Calculated properties

Calculations on InAlO3 [Pm-3m] with SevenNet-l3i5 (machine-learned potential) yield a bulk elastic modulus of 192 GPa. Calculations on a two-dimensional structure of CdTeMoO6 (+1.5% uniaxial strain in its plane, at right angles to a shortest lattice vector) with DFT-r2SCAN yield an ionisation energy of 8.34 eV. Calculations on Hf2NbC2N [I4mm] with DFT-PBE yield a ρλ product along [001] of 19.55 10⁻¹⁶ Ω m². Calculations on GaAlAs2 [Cm] with DFT (LDA) yield a conduction-band effective mass of 0.06 m_0. Calculations on Ta2WN3 [P3] with DFT-r2SCAN yield a V/N of 11.3 Å3/atom. Calculations on 3R-tungsten disulfide [R3m] with DFT-PBEsol yield a computed min. direct gap of 1.915 eV. In experiments on it, the smallest direct gap is 2.06 eV (3R, 77 K, A exciton transition energy, exciton binding not added). With PET-MAD-S 1.6 (machine-learned potential), we obtain for hcp Li [P63/mmc] a C44 of 4.33 GPa, a ν_H of 0.314, an isotropic aggregate V_P of 6.198 km s⁻¹, a transverse wave speed c_T in a polycrystalline solid of 3.229 km s⁻¹ and a Debye temperature from elastic constants of 389.1 K. Experiment gives Li (P63/mmc) a Debye temperature of 355 K (hcp, calorimetric, low-temperature limit). Experiment gives Li (Im-3m) a Poisson's ratio of 0.346 (Voigt-Reuss-Hill average of measured elastic constants) and a transverse speed of sound of 2.29 km/s (polycrystal, 295 K, ultrasonic pulse-echo). Experiment gives Li (cubic, Im-3m) a longitudinal speed of sound of 5.868 km/s (0 K). With PET-OMAD-S (machine-learned potential), we obtain for Y3Sc2InN6 [P3m1] a Hill shear modulus of 112.7 GPa, a modulus of elasticity (Hill average) of 278.6 GPa, a C11 of 337.5 GPa, a C12 of 101.1 GPa, a C13 of 91.27 GPa and a C33 of 336.7 GPa.